With DFT-PBEsol, we obtain for ordered Cd0.2Zn0.8Se (space group R3m) an atomic volume of 23.4 Å3/atom.

Calculations on Ti2SrCa2O7 (space group I4/mmm) with DFT-PBEsol yield an atomic volume of 12.1 Å3/atom.

With hybrid DFT (HSE06), we obtain for Sn4NiPd (space group P4/mmm) (at 6 GPa) an atomic volume of 20.2 Å3/atom.

Calculations on ZrSi2C3 (space group I-4m2) with DFT-PBEsol yield an atomic volume of 12.2 Å3/atom.

With rVV10, we obtain for ZnPbSSe (space group P6_3mc) an atomic volume of 26.4 Å3/atom.

With MS-B86bl, we obtain for InSc2YN (space group P4/mmm) (+0.75% axial strain in the [110] direction) an atomic volume of 19.7 Å3/atom.

Calculations on ordered Hf0.5Zr0.5S2 (space group P2/m) with r2SCAN+D3(BJ) yield an atomic volume of 22.8 Å3/atom.

Calculations on Sn3C2Si3 (space group P3m1) with DFT-PBEsol yield an atomic volume of 17.7 Å3/atom.

Calculations on Al2NP (space group R3m) (at 2.5 GPa) with r2SCAN0 yield an atomic volume of 14.5 Å3/atom.

With PET-OMat-S (machine-learned potential), we obtain for AlB3As4 (space group Cm) an atomic volume of 16.2 Å3/atom.

Calculations on BaSe2 (space group I4/mcm) with hybrid DFT (HSE06) yield an atomic volume of 31.5 Å3/atom. In the lab, BaSe2 (C2/c) shows a volume of 33.10 Å³/atom (diffraction).

With hybrid DFT (HSE06), we obtain for ZrLaGe (space group Fmmm) an atomic volume of 25.5 Å3/atom.

Calculations on TaVO4 (space group F222) with hybrid DFT (HSE06) (remark: not the ground state) yield an atomic volume of 12.1 Å3/atom.

Calculations on cubic Laves phase Ir2Y with rMS-RPBEl yield an atomic volume of 17.7 Å3/atom. As measured, it has a volume of 17.75 Å³/atom (diffraction).

Calculations on TiPdSn (space group P63/mmc) with SCAN+rVV10 yield an atomic volume of 17.2 Å3/atom.

Calculations on low-pressure Mg3BN3 ((0001) biaxial strain, ε = +0.75%) with PET-MAD-S 1.6 (machine-learned potential) yield an atomic volume of 12.5 Å3/atom. When unstrained Mg3BN3 (P63/mmc) is measured, the volume is 12.46 Å³/atom (diffraction).